Computed values

When rutile tin dioxide (space group #136) (+1% biaxial strain in the (001) plane) is calculated with PET-MAD-S 1.6 (machine-learned potential), the volume is 12.2 Å³/atom. Experiment gives unstrained SnO2 (P42/mnm) a volume of 11.91 Å³/atom (diffraction).

When ZrV<sub>3</sub>O<sub>8</sub> (space group #12) is calculated with PBE+U, the net spin moment is 0.25 Bohr magnetons per atom.

When rutile hafnia (space group #136) (+3% biaxial strain in the (001) plane) is calculated with PET-OMat-S (machine-learned potential), the E(ε) − E(0) is 24.37 meV atom⁻¹ and the mean biaxial stress (tension positive) is 9.860 GPa.

When InGaO<sub>3</sub> (space group #161) (-3% biaxial strain in the (11-20) plane) is calculated with PBE, the E(ε) − E(0) is 18.55 meV atom⁻¹ and the mean biaxial stress (tension positive) is -8.729 GPa.

We ran r2SCAN+rVV10 on Zn<sub>3</sub>GeO<sub>4</sub> (space group #160) (+1.5% biaxial strain in the (0001) plane) and found that its calculated minimum vertical band gap is 0.994 eV.

When a 2D sheet of ordered InTe<sub>0.25</sub>Se<sub>0.25</sub>S<sub>0.5</sub> is calculated with PBE (remark: doubtful), the E<sub>vac</sub> − E<sub>VBM</sub> is 5.69 eV.

When Heusler Ni<sub>2</sub>MnSn (space group #225) is calculated with r²SCAN, the electronic density of states near the Fermi level (within about 0.2 eV) is 0.517 states/eV per atom, the average v<sub>F</sub> is 5.711 10⁵ m/s, the spin polarization around the Fermi energy is -23.74 % and the largest atomic spin magnetic moment is 3.882 μB.

We ran r²SCAN on In<sub>4</sub>SiO<sub>8</sub> (space group #12) (at 1.5 GPa) and found that its distance from Si to its farthest first-shell neighbor is 1.692 Å and its relative change in volume ΔV/V<sub>0</sub> is -2.303 %.